r²SCAN run on MgBeTe2 (I-42d, No. 122) finished: magnetization M = 0.00 μB/atom
diffusion Monte Carlo on cohesion (with LDA's fixed nodes) run on chlorine trifluoride (ClF3) (Pnma, No. 62) finished: E_coh (DMC) = 1.47 eV atom⁻¹
r²SCAN run on La2InO2 (I4/mmm, No. 139) finished: average volume per atom = 23.8 Å³/atom
r²SCAN run on lanthanum zirconate (La2Zr2O7) (Fd-3m, No. 227) finished: calculated band gap = 4.56 eV
r²SCAN run on Fe4Ir (R-3m, No. 166) finished: largest local moment = 2.97 μ_B, magnetisation μ_0M = 2.26 T, spin polarization ratio at the Fermi energy (absolute value) = 21 %, energy change from FM to the most stable non-FM ordering = 119 meV per magnetic atom
PBEsol+DMFT at 600 K, paramagnetic run on BiNb2O6 (C2/m, No. 12) finished: DMFT mass enhancement = 1.45, Sommerfeld constant per formula unit calculated within DMFT = 15.9 mJ/(mol K²), maximum instantaneous local moment along a single axis (DMFT) = 1.41 μ_B, largest long-lived local moment of the paramagnet along a single axis from dynamical mean-field theory = 0.30 μ_B, E_g (DMFT, paramagnetic) = 0.0 eV
r2SCAN+rVV10 run on TiRhAs (Pnma, No. 62) finished: average volume per atom = 14.8 Å³/atom; vs experiment: volume = 14.88 Å³/atom (diffraction)
r2SCAN+DMFT at 600 K with a fixed double counting, paramagnetic run on Zr6Co16Ge7 (Fm-3m) finished: E_g (DMFT, paramagnetic) = 0.0 eV, DMFT mass enhancement = 1.43, Sommerfeld constant per formula unit calculated within DMFT = 88.8 mJ/(mol K²), maximum instantaneous local moment along a single axis (DMFT) = 1.41 μ_B, largest long-lived local moment of the paramagnet along a single axis from dynamical mean-field theory = 0.26 μ_B
r2SCAN+rVV10 run on Sb2Si3O9 (P63/m, No. 176) finished: compression modulus = 51 GPa
r²SCAN run on ordered ZnSe0.75S0.25 (I-42m, No. 121) finished: compression modulus = 68 GPa
G0W0 with the Bethe-Salpeter equation (from r2SCAN) run on ilmenite-type magnesium metastannate (R-3, No. 148) finished: G0W0-BSE energy of the first direct exciton = 5.20 eV, calculated exciton binding energy E_b accounted for in the optical band gap = 0.34 eV
r2SCAN+DMFT at 600 K with a fixed double counting run on YCo9Si4 (I4/mcm), double counting: fixed, bands: r2scan, kelvin: 600 finished: spectral weight on magnetic ions normalised to the total at the poorer edge of the DMFT energy gap, assigned 0 if there is no gap or a broad band sets it = 0.00 %
r²SCAN run on Th2NiC (Cmcm, No. 63) finished: magnetization M = 0.00 μB/atom
GGA-PBEsol run on MgCoGa2 (P21/c, No. 14) finished: magnetization M = 0.00 μB/atom
GGA-PBEsol run on VCr2C2 (Cmcm, No. 63) finished: E_f = -0.28 eV atom⁻¹
r2SCAN+rVV10 run on Ho3ScO6 (R-3, No. 148), (0001) facet (remark: perhaps lowered by a distortion) finished: γ_surf = 1.67 J m-2